First-principles data

Si3Sn (P-4m2), -0.8% biaxial strain in the (001) plane by GFN1-xTB (tight binding) → V/N 24 Å^3/atom
rhombohedral Na₂H₃ (R3̄c) by PET-MAD-S 1.6 (machine-learned potential) → V/N 13 Å^3/atom
WMoRu6 (P-6m2) by PET-OMAD-S (machine-learned potential) → V/N 14 Å^3/atom
K2SnF6 (P-3m1) by rSCAN → V/N 15 Å^3/atom
monoclinic Ge₂Si₅ (Cm), 3 GPa by Tersoff (force field) → V/N 20 Å^3/atom
Cu3Al (P4/mmm), -1.5% uniaxial strain along [001] by EAM (force field) → V/N 12 Å^3/atom
tetragonal TiZrS₄ (P4̄m2) by PBEsol+U → V/N 19 Å^3/atom
hexagonal GaN (P6₃/mmc) by DFT-PBEsol → V/N 10 Å^3/atom [measured: GaN (P63mc): volume = 11.52 Å³/atom (diffraction)]
CuAu-I AlGaAs₂, biaxial ε_∥ = +2%, (001) plane by GFN1-xTB (tight binding) → V/N 23 Å^3/atom
monoclinic Zn₄S₃Te (Cm) by DFT-PBE → V/N 23 Å^3/atom
cubic ReO₃, starting from the Pm-3m structure by DFT (r2SCAN) → V/N 13 Å^3/atom [measured: volume = 13.02 Å³/atom (diffraction)]
trigonal MoWN₂ (P3̄m1), uniaxially strained by +0.5% along [0001] by PET-OMat-S (machine-learned potential) → V/N 10 Å^3/atom
B20 CoSi (P213) by PET-OMat-S+D3(BJ) (machine-learned potential) → V/N 10 Å^3/atom
monoclinic Ta₂ZrC₃ (P2₁/m) by DFT-PBEsol → V/N 11 Å^3/atom
GeSnS3Se (P3m1) by DFT (LDA) → V/N 21 Å^3/atom
Ta2O5 (I4/mmm) by DFT (LDA) → V/N 19 Å^3/atom [measured: Ta2O5 (Pmmm): volume = 12.73 Å³/atom (diffraction)]
rhombohedral HfZr₄O₁₀ (R3̄m), biaxial ε_∥ = +2%, (0001) plane by DFT-PBEsol → V/N 11 Å^3/atom
BiRu2AlO6 (R3) by DFT (r2SCAN) → V/N 11 Å^3/atom
Y2Re4SiGeC2 (Amm2) by PET-OMAD-S (machine-learned potential) → V/N 16 Å^3/atom
As3Sb (Pm) by DFT-PBEsol → V/N 23 Å^3/atom
rhombohedral Hg₅S₄Se (R3m) by PET-MAD-S 1.6 (machine-learned potential) → V/N 27 Å^3/atom
monoclinic TaHfN₂ (C2) by SevenNet-0 (machine-learned potential) → V/N 11 Å^3/atom
trigonal SnCd₆AlZr₁₀ (P3̄1m) by SevenNet-l3i5 (machine-learned potential) → V/N 22 Å^3/atom
TaNbP2 (Pc), -3% biaxial strain in the (001) plane by DFT-PBEsol → V/N 15 Å^3/atom
trigonal ZnCdO₂ (P3m1) by DFT (r2SCAN) → V/N 14 Å^3/atom
LiNbO3-type SnZnO₃ (R3c) by DFT-PBEsol → V/N 11 Å^3/atom
fluorite-type Ga₂Pt (Fm3̄m) by PET-OMat-S (machine-learned potential) → V/N 18 Å^3/atom [measured: volume = 17.21 Å³/atom (diffraction)]
YScInN3 (P-3m1) by DFT-PBE → V/N 13 Å^3/atom
pyrochlore Zr₂Lu₂O₇ by MACE-MPA-0 (machine-learned potential) → V/N 13 Å^3/atom
monoclinic Al₅CuCo (Cm) by DFT-PBEsol → V/N 14 Å^3/atom
tetragonal Ti₅C₂N₃ (I4/mmm), uniaxially strained by -1.5% along [001] by PET-OMat-S (machine-learned potential) → V/N 10 Å^3/atom
CoCuGeSi (Pm), -0.8% uniaxial strain along [010] by MACE-MPA-0 (machine-learned potential) → V/N 13 Å^3/atom